SevenNet-l3i5+D3(BJ) (machine-learned potential) gives C14H18Au2Cl4N2 (C2/m) a formation energy of -0.18 eV/atom.
PBEsol gives IrBiO4 (C2/c) a formation energy of -1.03 eV/atom.
HSE06 predicts that Co2Au5Si (Pbam) (remark: doubtful: it includes the strain energy of another functional's geometry) has a formation energy of 0.06 eV/atom.
r2SCAN+D3(BJ)-ATM gives C2H6O6 (P21/c) a formation energy of -1.09 eV/atom. Measurements on it find a formation enthalpy of -1426 kJ/mol (298 K, combustion calorimetry).
PET-OMAD-S (machine-learned potential) predicts that Lu4PAsSb2 (P2/m) has a formation energy of -1.11 eV/atom.
r2SCAN gives Nb2PtAg3 (Pmm2) a formation energy of 0.02 eV/atom.
r2SCAN-L predicts that Al3Y3AgCuZn (P-6) (remark: doubtful: it includes the strain energy of another functional's geometry) has a formation energy of -0.48 eV/atom.
PBEsol predicts that KSiO2H (Cmcm) has a formation energy of -1.42 eV/atom.
PBEsol gives Mn2CoPb (F-43m) a formation energy of 0.46 eV/atom.
TPSS predicts that Ni6InSb (P4/mmm) (remark: doubtful: it includes the strain energy of another functional's geometry) has a formation energy of -0.15 eV/atom.
r2SCAN gives Sr2Hg2InGa5 (C2) a formation energy of -0.42 eV/atom.
PBEsol gives Hf3Ta3GeSi2 (P-62m) a formation energy of -0.58 eV/atom.
r2SCAN gives MnIr4CuAl2 (P4/mmm) a formation energy of -0.61 eV/atom.
RPA@r2SCAN predicts that Cr3Ni (Pm-3n) (remark: doubtful: it includes the strain energy of another functional's geometry) has a formation energy of 0.09 eV/atom.
PBEsol+D3 gives Rb4AuI2Cl (P-1) (remark: doubtful: it includes the strain energy of another functional's geometry) a formation energy of -1.50 eV/atom.
PBEsol gives Hf2Zr4MnSn2 (Amm2) a formation energy of -0.38 eV/atom.